Calculated properties

Q: What does hybrid DFT (HSE06) give for quartz (silicon dioxide) [P3_221]?
A: The computed minimum direct energy gap is 7.904 eV.
In the lab, SiO2 (P42/mnm) shows an optical gap of 8.75 eV (single crystal, 290 K, optical absorption threshold).

Task: estimate the DFT (PBEsol) result for Cd5Se4Te [I-4m2].
Answer: directionally averaged hole effective mass (harmonic mean) 0.122 mₑ